We ran hybrid DFT (HSE06) on rhombohedral Bi1 Ca1 Fe2 O6 (R3) and found that its maximum magnitude of the atomic-sphere moment μ(Fe) is 3.96 μ_B, its maximum magnitude of the atomic-sphere moment μ(O) is 0.16 μ_B and its maximum magnitude of the atomic-sphere moment μ(Bi) is 0.10 μ_B. When monoclinic Cl6 In2 Mn1 Tl2 (C2/m) is calculated with hybrid DFT (HSE06), the maximum magnitude of the atomic-sphere moment μ(Mn) is 4.51 μ_B. When trigonal Ba1 Mo1 O8 P2 (P-3) is calculated with hybrid DFT (HSE06), the maximum magnitude of the atomic-sphere moment μ(Mo) is 1.15 μ_B. As measured, Ba1 Mo1 O8 P2 (monoclinic yavapaiite-type, C2/m) has an ordered moment of 1.42 μB (for Mo, 1.5 K, neutron powder diffraction). When orthorhombic O4 Yb1 Zn3 (Cmmm) is calculated with hybrid DFT (HSE06), the maximum magnitude of the atomic-sphere moment μ(Yb) is 0.21 μ_B. When Ag3MnBr8 (C2/m) is calculated with hybrid DFT (HSE06), the maximum magnitude of the atomic-sphere moment μ(Mn) is 4.53 μ_B, the maximum magnitude of the atomic-sphere moment μ(Ag) is 0.31 μ_B and the maximum magnitude of the atomic-sphere moment μ(Br) is 0.26 μ_B. We ran hybrid DFT (HSE06) on Rb2VCl4 (I4/mmm) and found that its maximum magnitude of the atomic-sphere moment μ(V) is 2.49 μ_B. When tetragonal Cu1 K2 O7 P2 (P-42₁m) is calculated with hybrid DFT (HSE06), the maximum magnitude of the atomic-sphere moment μ(Cu) is 0.77 μ_B. When monoclinic Ce1 Cl6 Mn1 (C2/m) is calculated with hybrid DFT (HSE06), the maximum magnitude of the atomic-sphere moment μ(Mn) is 4.47 μ_B.